At the r2SCAN+rVV10 level, the (001) surface of InSb-IV (space group Cmcm) shows a surface energy of 0.46 J m-2. At the PBEsol level, TaBe(001) (space group Cmcm, orthorhombic) shows a work function of 4.20 eV. According to r2SCAN, a hydrogen interstitial defect in CoAl4 (space group Cmmm, orthorhombic) has a binding energy Eb of one inserted H atom of -0.31 eV, a ΔV_rel(H_i) of 2.4 Å³ and a change in total magnetization of the cell upon insertion of one H atom of 0.00 μB. At the HSE06 level, ordered Al2CSe0.5S0.5 (space group I-4, tetragonal) shows a bulk modulus calculated with the HSE06 hybrid functional of 116 GPa, a G_HSE06 of 70 GPa and a Young's modulus calculated with HSE06 of 175 GPa. At the r2SCANh level, Bi15ScZr8O40 (space group P1, triclinic) shows a formation energy from the elements of -2.23 eV/atom. According to r2SCAN+U, a neutral oxygen monovacancy in O3-NaCrO2 (space group R-3m, rhombohedral) (in the oxygen-rich limit) has a formation energy of 5.80 eV. At the HSE06 level, ordered Mg0.75Zn0.25O (space group Pm-3m, cubic) shows a magnetization M of 0.00 μB/atom. At the r2SCAN+rVV10 level, 2H-TaS2 (space group P63/mmc, hexagonal) (spin-paired calculation) shows an atomic volume of 19.4 A^3/atom. Measurements on TaS2 (P63/mmc) find a volume of 19.18 Å³/atom (diffraction). According to r2SCAN with spin-orbit coupling, by independent particles and with the shift to G0W0's gap, where absorption reaches 1 per μm, ordered ZnSiSb0.5As1.5 (space group C2, monoclinic) (gap: G0W0, wavelength: 589, thickness: 500) has a photon energy at which the absorption coefficient reaches 1 μm⁻¹ with spin-orbit coupling of 1.65 eV. According to r2SCAN, Cu4TiTe4(101) (space group I-42m, tetragonal) has an E_vac − E_VBM of 4.79 eV. At the r2SCAN+rVV10 level, AgMg2GaSe4(110) (space group I-42m, tetragonal) shows a surface energy of 0.57 J m-2. At the r2SCAN+rVV10 level, CdSiN2 (space group Pna21, orthorhombic) shows a formation energy from the elements of -0.79 eV/atom. At the HSEsol level, Cu8TlAl27As18Se18 (space group P-4m2, tetragonal) shows a calculated SOC-corrected band gap of 1.13 eV, a D_calc of 4.35 g cm⁻³ and a decomposition energy ΔEd (compound minus competing phases) of 38 meV atom⁻¹. At the r2SCAN level, TbMn4Si2 (space group P42/mnm) shows a bulk modulus B0 of 82 GPa. At the r2SCAN level, Nb3Sb2Te5 (space group P42/mnm, tetragonal) shows a magnetization M of 0.00 μB/atom. At the HSEsol level, K3YF6 (space group P21/c) shows a calculated minimum direct band gap of 8.84 eV, a D_calc of 2.92 g cm⁻³ and a decomposition energy ΔEd (compound minus competing phases) of 14 meV atom⁻¹.